Calculated properties

Formula & Space group & Case & Theory & Remark & Result & measured \\
\hline
Al$_6$PAs$_3$Sb$_2$ & P3m1 & +1.6% (10$\bar{1}$0) biaxial strain, out-of-plane dimension fixed & HSE06@PBE & - & calculated band-gap energy 0.83 eV & - \\
SnSi$_2$O$_6$ & C2 & - & GW (G0W0@PBE) & - & calculated lowest direct band-gap energy E$_{dir}$ 6.338 eV & - \\
Mn$_2$Se$_3$ & R$\bar{3}$c & at the lattice parameters of Mn$_2$S$_3$ & PBEsol & - & net magnetization 0.00 Bohr magnetons per atom & - \\
PdSbI & Pca21 & -4.5% biaxial strain in the (001) plane & rev-vdW-DF2 & - & cell volume per atom 26.3 Å3/atom & - \\
cupric oxide (CuO) & - & 2D sheet & PBEsol & - & mean NN distance 1.924 Å; geometric thickness (center to center of the outermost atoms) 0.471 Å; unit cell dimension a 3.819 Å; average distance from the Cu site to its 4 nearest neighbors 1.924 Å & - \\
BaSiCS & - & 2D sheet, at the lattice parameters of PbSiCS & rev-vdW-DF2 & doubtful & IP 5.01 eV & - \\
Al4S3Se3 & P2/m & - & TASK & - & calculated lowest direct band-gap energy E$_{dir}$ 1.745 eV & - \\
WMoO$_6$ & P4cc & (001)-plane biaxial strain: -1% & HSE06@PBE & - & calculated band-gap energy 2.54 eV & - \\
Li$_2$PbPAs & P4mm & - & PBE & doubtful: it includes the strain energy of another functional's geometry & formation energy per atom -0.11 eV per atom & - \\
SrTi$_3$O$_6$ & P4/mmm & - & PBE+U & - & net magnetization 0.20 Bohr magnetons per atom & - \\
2H-TaS2 & P63/mmc & - & r2SCAN+rVV10 & - & formation energy per atom -1.28 eV per atom & formation enthalpy -354 kJ/mol (powder, Kubaschewski's thermochemical tables) \\
potassium lanthanum fluoride (KLaF$_4$) & P$\bar{6}$m2 & at the lattice parameters of AgLaF$_4$ & PBEsol & - & mean NN distance 2.364 Å; average distance from the K site to its 3 nearest neighbors 2.352 Å & - \\
Fe$_2$Co$_2$PdNi$_3$ & Pmm2 & (001)-plane biaxial strain: +1% & PBEsol & - & cell volume per atom 11.3 Å3/atom & - \\
In$_3$AlN$_2$Sb$_2$ & Pmm2 & -2.4% strain along [010], no Poisson relaxation & PBEsol & - & mean NN distance 2.250 Å; minimum first-shell coordination distance d$_{min}$ of Sb 2.670 Å; largest Sb–ligand distance in the first coordination shell 3.299 Å & - \\
Pb$_2$SSe & P2/m & (010)-plane biaxial strain: +2% & PBEsol & - & largest Se–ligand distance in the first coordination shell 3.095 Å; strain along the (010) plane normal -1.470 % & - \\
nickel monoboride (NiB) & Pm$\bar{3}$m & - & PET-OMat-S (machine-learned potential) & - & longitudinal wave velocity of the polycrystalline aggregate 6.809 km s⁻¹; polycrystalline shear wave velocity 2.500 km s⁻¹; θ$_D$ from elastic constants 423.6 K & - \\
Li2AgSn & Fm-3m & - & PBE & - & mean density of states in a window of roughly ±0.2 eV centred on E$_F$ 0.301 states/eV per atom; average v$_F$ 10.41 10⁵ m/s; polarization-averaged intraband plasma energy 7.019 eV; directionally averaged resistivity–mean free path product 10.44 10⁻¹⁶ Ω m² & - \\
Cu2InAlO4 & C2/m & -1% biaxial strain in the (001) plane & PBEsol & - & unit cell dimension a 11.38 Å; unit-cell parameter b 3.023 Å; cell parameter along the c axis 5.455 Å; mass density 5.938 g/cm3; mean NN distance 1.873 Å; minimum first-shell coordination distance d$_{min}$ of In 2.138 Å & - \\
Sn4S7Se & R3m & - & revTPSS & doubtful & hole effective mass m$_h$* harmonically averaged over directions 0.992 m0 & - \\
2H-tungsten diselenide & P6$_3$/mmc & (0001)-plane biaxial strain: -2% & PBE+D3(BJ) & - & unit cell dimension a 3.212 Å; cell parameter along the c axis 12.88 Å; mass density 9.869 g/cm3; mean NN distance 2.523 Å; minimum first-shell coordination distance d$_{min}$ of Se 2.523 Å; largest Se–ligand distance in the first coordination shell 2.523 Å & unstrained WSe2 (2H, P63/mmc): a = 3.286 Å; unstrained WSe2 (hexagonal, P63/mmc): density 9.2 g/cm³ (298 K) \\
Cr$_3$FeO$_6$ & R3 & - & MACE-MPA-0 (machine-learned potential) & without LO-TO splitting & highest phonon wavenumber at q = 0 (without LO–TO splitting) 574 1/cm & - \\
HfZrO4 & R-3m & - & PBE & doubtful: it includes the strain energy of another functional's geometry & formation energy per atom -3.45 eV per atom & - \\
ZnHgSSe & P3m1 & P = 1.5 GPa & r2SCAN & - & hole effective mass m$_h$* harmonically averaged over directions 0.216 m0 & - \\
Pt$_2$CdZn & P4/mmm & - & LDA & - & mean density of states in a window of roughly ±0.2 eV centred on E$_F$ 0.219 states/eV per atom; average v$_F$ 10.84 10⁵ m/s & - \\